DFT results

karelianite (V2O3) was studied in SevenNet-0 (machine-learned potential) (remark: doubtful: it relaxed to a cell whose proportions differ from the given one's by over 8%), where its volume equals 10.7 Å³/atom. In experiments on it, the volume is 9.86 Å³/atom (diffraction). Within PBE+U, La3CoSnO8 (Cmcm) is found to have a volume of 15.2 Å³/atom.